First-principles data

GGA-PBE run on Ti3CN2 [P-3m1] finished: lowest ω_opt(Γ) (< 0 if imaginary) = 167.4 cm^-1
r²SCAN run on calcite-type SrCO3 [R-3c, no. 167], +3% strain applied along the [1-100] axis finished: strain energy Es = 2.239 meV per atom, stress along the uniaxial loading direction (positive for tension) = 1.770 GPa
r²SCAN run on NaPt4Sb2 [R-3m] finished: mass density = 12.43 g/cm³, avg. NN distance rNN = 2.703 angstrom, unit cell dimension a = 4.466 angstrom, c lattice constant = 24.29 angstrom, Pt-site bond distance averaged over the first neighbor shell = 2.940 angstrom
optB88-vdW run on ordered Mg0.5Cd0.5Te [P3m1, no. 156], at 8 GPa finished: calculated E_gap = 1.87 eV
GW (G₀W₀@PBE) run on ordered In0.5Ga0.5P [P3m1, no. 156], +1.5% (0001) biaxial strain finished: calculated minimum direct band gap = 1.074 eV; vs experimental value: unstrained In0.5Ga0.5P (alloy, F-43m): band gap 1.9 eV (295 K)
GGA-PBE run on Mg6 O7 Zn1 [R-3m, no. 166] finished: electron effective mass = 0.42 m_0
PET-MAD-S 1.6 (machine-learned potential) run on Sr2HfZrO6 [P4/mmm], at 4 GPa finished: atomic volume = 13.8 Å³ per atom
GGA-PBEsol run on C1 N2 Nb2 Zr1 [I4/mmm, no. 139], -1.5% (110) biaxial strain finished: average DOS within approximately ±0.2 eV of the Fermi level = 0.391 states/eV per atom, strain energy Es = 12.18 meV per atom, average in-plane stress (σxx + σyy)/2 (tensile > 0) = -12.04 GPa
r²SCAN run on zinc blende BN finished: bulk modulus K = 393 GPa; vs experimental value: bulk modulus 400 GPa (zinc blende, Brillouin scattering)
GGA-PBE run on ordered Ge0.5Si0.5O2 [Cmmm, no. 65], +2.4% strain applied along the [100] axis finished: atomic volume = 9.0 Å³ per atom
r²SCAN run on Ba1 Bi1 Na1 O6 Zr1 [P4/nmm, no. 129], -1% strain applied along the [110] axis finished: electron effective mass = 0.38 m_0
PBEsol+D3(BJ) run on Al1 B1 P2 [P-4m2, no. 115] finished: atomic volume = 15.3 Å³ per atom
GGA-PBEsol run on Cl1 Cu2 F1 [P4/mmm, no. 123] finished: unit cell dimension a = 3.461 angstrom, c lattice constant = 4.458 angstrom, mass density = 5.643 g/cm³, avg. NN distance rNN = 2.229 angstrom, minimum first-shell coordination distance d_min of F = 2.229 angstrom, maximum first-shell F–neighbour separation r_max = 2.448 angstrom
PET-MAD-S 1.6 (machine-learned potential) run on C1 Hf1 N3 Zr3 [R3m, no. 160] finished: bulk modulus K = 205 GPa
GGA-PBEsol run on Ge2 Sb1 Sc1 Se5, atomically thin sheet (remark: doubtful) finished: electron affinity χ = 4.17 eV
GGA-PBEsol run on MoP [P-6m2] finished: atomic volume = 14.1 Å³ per atom; vs experimental value: volume 14.35 Å³/atom (diffraction)